rhombohedral Cd4HgTe5 [R3m]; AM05; calculated Eg^dir 0.185 eV [experimental value: Cd4HgTe5 (alloy, F-43m): band gap = 1.05 eV (300 K, optical transmission)]
Li2SiS3 [Cmc21], at 4 GPa; DFT-LDA; mean atomic volume 17.2 A^3/atom